First-principles data

monoclinic In2AlGaAs4 (Pm), [100] axis strained uniaxially by +0.5%
functional: GGA-PBEsol
atomic volume: 25.3 Å³/atom

cubic perovskite YAlO3 (Pm-3m)
functional: HSE03
calculated electronic band gap: 4.10 eV

wurtzite aluminum antimonide
functional: GW (G0W0@PBE)
calculated min. direct gap: 1.601 eV
measured: AlSb (F-43m): smallest direct gap 2.39 eV (extrapolated to 0 K)

monoclinic SrVFeO4 (Cm)
functional: r²SCAN
largest on-site spin moment: 3.870 μB

Na3PtO2 (P42/mnm)
functional: GGA-PBE
formation enthalpy: -0.97 eV/atom

orthorhombic CoNiSi2 (Pmn2_1), +3% equibiaxial strain in (100), other strain components zero
functional: GGA-PBEsol
average nearest-neighbour interatomic distance: 2.296 angstrom
d_min(Si–first shell): 2.282 angstrom
maximum distance from Si to its first-shell neighbors: 2.664 angstrom

monoclinic FeCrSi2 (P2_1), [100] axis strained uniaxially by +3%
functional: GGA-PBEsol
atomic volume: 11.4 Å³/atom

Sc2InAlO6 (Cm)
functional: GGA-PBEsol
calculated electronic band gap: 2.92 eV

tetragonal Mg3F2Br4 (I4/mmm)
functional: GGA-PBEsol
CBM effective mass: 0.38 m₀

hexagonal HfTiSbP (P6_3mc)
functional: r²SCAN
density of states N(E) averaged over approximately EF ± 0.4 eV: 0.343 states/eV per atom

orthorhombic In3PAs2 (Imm2)
functional: PET-OMat-S (machine-learned potential)
remark: without LO-TO splitting
highest phonon wavenumber at q = 0 (without LO–TO splitting): 292 cm^-1

tetragonal BaMg2Pb (P4/mmm)
functional: LAK
formation enthalpy: -0.05 eV/atom

rhombohedral ordered Ge0.9Si0.1 (R3m), biaxially strained by -3.6% in the (0001) plane
functional: Tersoff (force field)
atomic volume: 21.1 Å³/atom

trigonal ordered MoS0.25Te1.75 (P3m1)
functional: rev-vdW-DF2
formation enthalpy: -0.32 eV/atom

orthorhombic CrTiCN (Pmmm), +1.5% shear deformation between [010] and [001]
functional: GGA-PBEsol
average nearest-neighbour interatomic distance: 2.065 angstrom
d_min(Cr–first shell): 2.065 angstrom
maximum distance from Cr to its first-shell neighbors: 2.103 angstrom

cubic copper tantalum telluride (P-43m)
functional: GGA-PBEsol
Hill shear modulus: 23.78 GPa
Hill-averaged Young's modulus: 58.61 GPa
single-crystal elastic constant C11: 68.84 GPa
single-crystal elastic constant C12: 20.33 GPa
single-crystal elastic constant C44: 23.47 GPa

RbLiNb2S6 (R32)
functional: MACE-MPA-0 (machine-learned potential)
formation enthalpy: -0.84 eV/atom

orthorhombic NaGdTiO4 (Pbcm)
functional: PBE+U
largest on-site spin moment: 6.840 μB

orthorhombic SnSi2O6 (C222)
functional: GGA-PBEsol
formation enthalpy: -2.14 eV/atom

cubic Ni2InSb (Fm-3m), 2 GPa
functional: GGA-PBE
density of states N(E) averaged over approximately EF ± 0.2 eV: 0.510 states/eV per atom
Fermi-surface average of vF: 4.691 10⁵ m/s

rhombohedral Zn2PbGeO6 (R3)
functional: HSE
remark: doubtful: the step to a band edge, which was taken from another method's bands, may not hold here
calculated min. direct gap: 1.835 eV

VGe2Sb (P3m1)
functional: rSCAN
remark: doubtful: it includes the strain energy of another functional's geometry
formation enthalpy: 0.31 eV/atom

tetragonal PrAlSn (I4_1md), biaxially strained by -3% in the (001) plane
functional: GGA-PBE
density of states N(E) averaged over approximately EF ± 0.2 eV: 2.133 states/eV per atom
spin polarization near the Fermi level: 80.83 %
largest on-site spin moment: 2.107 μB
elastic strain energy: 14.61 meV atom⁻¹
average in-plane stress (tensile positive): -2.992 GPa

tetragonal Sr2TiRuO6 (I4/m)
functional: GGA-PBEsol
remark: doubtful: the run may have ended in a false, metastable or unconverged electronic or spin state
density of states N(E) averaged over approximately EF ± 0.2 eV: 0.547 states/eV per atom
largest on-site spin moment: 0.016 μB